ordered Ga₀.₂₅Al₀.₇₅N (Amm2) was studied in PBEsol, where its softest optical mode frequency at q = 0 (negative if unstable) equals 168.6 cm-1, its κl,avg (300 K) equals 122.9 W/m·K and its average κL at room temperature (isotopically pure) equals 128.3 W/m·K. Ba₄As₂HBr (R3̄m) (under biaxial strain of +1.5% in the (0001) plane) was studied in r2SCAN+D4, where its εs equals 15.2. Pt₃Ti₂ (I4/mmm) was studied in r2SCAN+SOC, where its DOS within ~0.2 eV of EF equals 0.880 states/eV per atom. ordered ZnTe₀.₇₅Se₀.₂₅ (P4̄3m) was studied in Stillinger-Weber (force field), where its transverse sound velocity vt of the polycrystalline aggregate equals 2.148 km s⁻¹ and its elastic-constant Debye temperature TD equals 239.1 K. CsHS (P2₁/m) (+1% equibiaxial strain in (010), other strain components zero) was studied in r²SCAN, where its εs equals 6.7. Within PET-OMAD-S (machine-learned potential), rock salt YN (Fm3̄m) (under biaxial strain of +1% in the (001) plane) is found to have an energy difference ΔE with respect to the unstrained lattice of 3.145 meV per atom and a mean in-plane stress σ∥ (positive = tensile) of 3.455 GPa. Within PET-OMat-S (machine-learned potential), Ga₂PbTe₄ (Cccm) is found to have a softest optical mode frequency at q = 0 (negative if unstable) of -25.42 cm-1. Within optB86b-vdW, ScGe₂ (Cmcm) (remark: doubtful: it includes the strain energy of another functional's geometry) is found to have a ΔEf of -0.63 eV per atom. Within MACE-MPA-0 (machine-learned potential), TiVRhPt (Pmmm) is found to have an atomic volume of 14.7 A^3/atom. Within LDA, SrCaHgF6 (Imm2) is found to have a bulk modulus B of 101 GPa. chalcopyrite CuGaS2 (I-42d) was studied in MS-PBEl, where its atomic volume equals 18.9 A^3/atom. Experimentally, it has a volume of 18.72 Å³/atom (diffraction). AgAuS2 (C2/m) (+1% uniaxial strain along [100]) was studied in r2SCAN+D3(BJ), where its longest Ag–neighbour distance in the first coordination sphere equals 2.442 Å and its avg. transverse strain εT equals -0.241 %. Within HISS, CrB-type YSi (Cmcm) is found to have a DOS within ~0.2 eV of EF of 0.392 states/eV per atom and a Fermi velocity averaged over the Fermi surface of 5.675 10⁵ m/s. Ca2Cu4Te3Se (Cm) was studied in r²SCAN, where its atomic volume equals 22.7 A^3/atom. RbZnGaBr6 (P312) (on the lattice of RbZnInBr6) was studied in HSE06, where its calculated band gap equals 3.60 eV. Within HISS, Al₃Cu₂La (P6/mmm) is found to have an atomic volume of 17.7 A^3/atom. Pb3ZnSTe3 (R3m) was studied in LDA (remark: doubtful: it includes the strain energy of another functional's geometry), where its ΔEf equals -0.21 eV per atom. Within HSE06, PbLi₂GeSeS₃ (Cm) is found to have an atomic volume of 21.7 A^3/atom. CuNi₂MnN (P4/mmm) was studied in r²SCAN (remark: not the ground state), where its DOS within ~0.2 eV of EF equals 0.515 states/eV per atom, its spin polarization near EF equals -33.37 % and its largest on-site spin moment equals 3.340 μB. In₂CdZn₃P₂N₈ (P1) was studied in PBEsol (remark: doubtful), where its ⟨ε∞⟩ equals 6.101 and its directionally averaged long-wavelength refractive index equals 2.470. AsTeCl (C2/m) was studied in r2SCAN+D3(BJ), where its atomic volume equals 27.3 A^3/atom. SnHgAg₂S₂TeSe (P1) was studied in MACE-MPA-0 (machine-learned potential), where its transverse sound velocity vt of the polycrystalline aggregate equals 1.360 km s⁻¹ and its elastic-constant Debye temperature TD equals 149.4 K. Within PBEsol, ordered Si₀.₅Ge₀.₁Sn₀.₄ (R3m) is found to have a softest optical mode frequency at q = 0 (negative if unstable) of 37.75 cm-1. CuNiTe (F4̄3m) (external pressure of 15 GPa) was studied in TM, where its DOS within ~0.2 eV of EF equals 0.423 states/eV per atom and its Fermi velocity averaged over the Fermi surface equals 7.163 10⁵ m/s. Within PBEsol, Sc4AsSe3 (Cmmm) (+3% biaxial strain in the (001) plane) is found to have an atomic volume of 20.5 A^3/atom. PtPdRb₄Se₄ (C2/m) was studied in SevenNet-l3i5 (machine-learned potential), where its atomic volume equals 30.6 A^3/atom. Within HSE06, Ti₄C₂SSe (P6̄m2) is found to have a softest optical mode frequency at q = 0 (negative if unstable) of 145.2 cm-1. Within PBEsol, CuIr₂Ru (P4/mmm) is found to have an atomic volume of 13.3 A^3/atom. PdIr₂Cr₃Zr₆ (Cmmm) was studied in PBEsol, where its bulk modulus B equals 167 GPa. Within GAM, Mg3Pt2ZnGa3 (P-62m) is found to have a calculated band gap of 0.00 eV. Within PBEsol, Zn₃HgS₂Se₂ (Amm2) is found to have a transverse sound velocity vt of the polycrystalline aggregate of 2.089 km s⁻¹ and an elastic-constant Debye temperature TD of 248.2 K. Within PBEsol, Ti₂BiNaO₆ (Imm2) (remark: without LO-TO splitting) is found to have a top zone-centre optical mode of 796 cm-1.